First-principles data

crystal; space group; system; functional; volume [Å³/atom]; measured
hexagonal AcCsSe2; P63/mmc, no. 194; -; HSE06; 38.7; -
triclinic C4H5N3O5; P-1, no. 2; (001) plane strained biaxially by -1.5%; r2SCAN+D3(BJ); 9.3; unstrained C4H5N3O5 (P-1): volume = 9.84 Å³/atom (170 K, diffraction)